DFT results

We ran RPBE on InGaSTe in Pmn2$_{1}$ and found that its harmonic average of the effective mass of holes over crystal directions is 0.368 m₀. When lead dihydride in P4$_{1}$2$_{1}$2 is calculated with LDA, the harmonic average of the effective mass of holes over crystal directions is 1.617 m₀. We ran WC on delafossite copper aluminum oxide in R$\bar{3}$m (biaxial ε$_{∥}$ = +1.6%, (0001) plane) (remark: doubtful) and found that its harmonic average of the effective mass of holes over crystal directions is 1.883 m₀. When unstrained CuAlO2 (delafossite 3R, R-3m) is measured, the hole mass is 0.6 m_e (single crystal, in the basal plane, 300 K, ARPES). We ran PBEsol on an isolated sheet of antimony selenide and found that its harmonic average of the effective mass of holes over crystal directions is 0.540 m₀. When SnGe$_{3}$S$_{2}$Se$_{2}$ in Pm is calculated with rev-vdW-DF2, the harmonic average of the effective mass of holes over crystal directions is 0.554 m₀. When AuReO$_{4}$ in I4$_{1}$/a (keeping the AgReO$_{4}$ lattice) is calculated with PBEsol+U (remark: doubtful), the harmonic average of the effective mass of holes over crystal directions is 1.518 m₀. When an isolated sheet of MgSnS$_{2}$ (uniaxially strained by +4% along a shortest lattice vector, transverse dimensions unchanged) is calculated with r2SCAN (remark: doubtful), the harmonic average of the effective mass of holes over crystal directions is 1.270 m₀. We ran PBE on KSn$_{2}$Cl$_{5}$ in I4/mcm (pressurized to 2 GPa) and found that its harmonic average of the effective mass of holes over crystal directions is 1.270 m₀.